First-principles data

* Al4 B14 Ba6 O33 [#2]: rev-vdW-DF2 lattice constant a 7.042 Å, lattice constant b 13.897 Å, lattice constant c 14.761 Å, cell angle α 86.37 degrees, cell angle β 89.07 degrees, cell angle γ 83.37 degrees
* B1 potassium bromide: HSEsol lattice constant a 6.550 Å; vs measured: a = 6.6 Å (NaCl type, 298 K)
* B1 barium monoxide: r²SCANh lattice constant a 5.535 Å; vs measured: a = 5.536 Å (rock salt, powder, 300 K)
* Ga3 Nb5 [#140]: vdW-DF3-opt2 lattice constant a 10.294 Å, lattice constant c 5.046 Å; vs measured: a = 10.306, c = 5.07 Å (W5Si3 type)
* chiolite Na5Al3F14: BLYP lattice constant a 7.189 Å, lattice constant c 10.614 Å; vs measured: a = 7.014, c = 10.402 Å (diffraction)
* MnGeP2 [I-42d]: optB86b-vdW lattice constant a 5.515 Å, lattice constant c 10.498 Å
* Na2 O1 Sb2 Ti2 [#139]: HSE06+D3 lattice constant a 4.095 Å, lattice constant c 15.907 Å; vs measured: a = 4.16, c = 16.558 Å (anti-K2NiF4 type, 150 K, powder neutron diffraction)
* B20 CoSi [P213]: r²SCAN0 lattice constant a 4.423 Å; vs measured: a = 4.447 Å (FeSi type (B20), X-ray diffraction)
* alpha-germanium monoselenide [#62]: HSE06 lattice constant a 11.089 Å, lattice constant b 3.807 Å, lattice constant c 4.573 Å; vs measured: a = 10.818, b = 3.833, c = 4.388 Å (powder XRD, on the paper's own axes)
* As1 K1 Se2 [#9]: rev-vdW-DF2 lattice constant a 7.766 Å, lattice constant b 10.439 Å, lattice constant c 12.725 Å, cell angle β 108.72 degrees
* vacancy-ordered double perovskite cesium hexaiodotellurate: HSE06 lattice constant a 11.987 Å; vs measured: a = 11.709 Å (300 K, time-of-flight neutron powder diffraction)
* CsOH [Cmc21]: rVV10 lattice constant a 4.352 Å, lattice constant b 11.421 Å, lattice constant c 4.443 Å
* As1 Cl1 Hg3 S4 [#186]: HSE06 lattice constant a 7.490 Å, lattice constant c 9.810 Å; vs measured: a = 7.451, c = 9.003 Å (hexagonal)
* Ir2 Lu1 [#227]: r²SCAN+rVV10 lattice constant a 7.437 Å; vs measured: a = 7.453 Å (diffraction)
* Ni1 Sc1 [#221]: rev-vdW-DF2 lattice constant a 3.142 Å; vs measured: a = 3.171 Å (diffraction)
* O6 Rb1 Sc1 Se2 [#186]: vdW-DF3-opt2 lattice constant a 5.652 Å, lattice constant c 11.782 Å; vs measured: a = 5.593, c = 12.233 Å (298 K, diffraction)